Computed values

ordered Mg0.5Cd0.5Te [P-4m2], under 1 GPa pressure / PET-MAD-S 1.6 (machine-learned potential) / mean atomic volume 33.5 Å³/atom
AlB3P3As [Pm] / DFT-PBEsol / mean atomic volume 14.1 Å³/atom
Ba2AgCu2 [R-3m] / DFT-r2SCAN / mean atomic volume 33.4 Å³/atom
B5N3P2 [Imm2] / PET-OMAD-S (machine-learned potential) / mean atomic volume 7.9 Å³/atom
AgAl3 [Cmcm] / DFT (LDA) / mean atomic volume 16.0 Å³/atom
LuMnNO [P4/mmm] / DFT-PBEsol (remark: not the ground state) / mean atomic volume 11.7 Å³/atom
Au3Ag4 [Immm], +3.6% uniaxial strain along [010] / EAM (force field) / mean atomic volume 16.9 Å³/atom
TiNbIn2 [P4/mmm] / DFT-PBEsol / mean atomic volume 18.6 Å³/atom
SrCd2O3 [Immm] / DFT-r2SCAN / mean atomic volume 14.9 Å³/atom
ordered RbBr0.75I0.25 [Cmmm] / r²SCAN+SOC / mean atomic volume 43.8 Å³/atom
Co3NiSi8 [Pm-3m] / MS-B86bl / mean atomic volume 12.7 Å³/atom
HgZnCd2Te4 [Pmm2] / DFT-r2SCAN / mean atomic volume 33.5 Å³/atom
TiAl3-type Pd3In [I4/mmm], at 7.5 GPa / AM05 / mean atomic volume 15.0 Å³/atom
AgCrO2 (silver chromium dioxide) [Cmcm] / DFT-r2SCAN / mean atomic volume 11.9 Å³/atom [experiment: AgCrO2 (R-3m): volume = 11.90 Å³/atom (diffraction)]
Cd3HgBe2Te6 [P3m1] / r²SCAN+rVV10 / mean atomic volume 30.5 Å³/atom
InAl2As2P [Pm] / SevenNet-0+D3(BJ) (machine-learned potential) / mean atomic volume 23.6 Å³/atom